Calculations on tetragonal Al6As5Sb in P-4m2, tetragonal with TM (remark: doubtful) yield a hole conductivity effective mass (directional harmonic mean) of 0.300 m₀.
Calculations on cubic caesium titanium bromide (Cs2TiBr6) in Fm-3m, cubic with r2SCANh yield a calculated band gap of 2.61 eV. When it is measured, the optical gap is 1.88 eV (powder, indirect optical onset).
Calculations on trigonal MgZn5O6 in P3m1, trigonal with GW (G0W0 from HSE06) yield a calculated E_g (direct) of 3.430 eV.
Calculations on monoclinic Rb2CdThSe4 in P2/m, monoclinic with DFT (r2SCAN) yield an average distance from the Cd site to its 6 nearest neighbors of 2.937 angstrom.
With rev-vdW-DF2, we obtain for rhombohedral Sc2SiGeTe6 in R3, rhombohedral (remark: doubtful: it includes the strain energy of another functional's geometry) a heat of formation of -0.66 eV/atom.
With r2SCAN+SOC, we obtain for Cs4KH5 in R-3m (remark: doubtful) a hole conductivity effective mass (directional harmonic mean) of 0.793 m₀.
Calculations on tetragonal TaNbNi2 in P4/mmm, tetragonal with DFT (PBEsol) yield a V/N of 13.8 Å³ per atom.
Calculations on trigonal GaInAsSb in P3m1, trigonal with DFT (PBEsol) (remark: without LO-TO splitting) yield a top zone-centre optical mode of 249 cm⁻¹.
With rSCAN, we obtain for hexagonal potassium diiodoaurate(I) (KAuI2) in P6_3/mmc, hexagonal a calculated band gap of 3.42 eV.
With AM05, we obtain for hexagonal RuAu3 in P-6m2, hexagonal a magnetization M of 0.21 μB/atom.
Calculations on hexagonal BiCuO2 in P6_3/mmc, hexagonal with PET-OMAD-S (machine-learned potential) yield a c44 of 7.60 GPa and a VRH Poisson's ratio of 0.414.
Calculations on tetragonal Ru2SiP in P4/mmm, tetragonal with SCAN yield a heat of formation of -0.43 eV/atom.
Calculations on rhombohedral Rb2AuBr in R-3m, rhombohedral with DFT (r2SCAN) yield a hole conductivity effective mass (directional harmonic mean) of 3.265 m₀.
Calculations on orthorhombic BaSrPdAg in Amm2, orthorhombic (biaxial ε_∥ = +2%, (001) plane) with vdW-DF-cx yield a V/N of 30.6 Å³ per atom.
Calculations on InBN2 in P-4m2 with hybrid DFT (HSE06) yield a calculated band gap of 2.00 eV.
With CHGNet 0.3.0 (machine-learned potential), we obtain for B20 PtAl (biaxial ε_∥ = +1.6%, (111) plane) (remark: without LO-TO splitting) a top zone-centre optical mode of 291 cm⁻¹.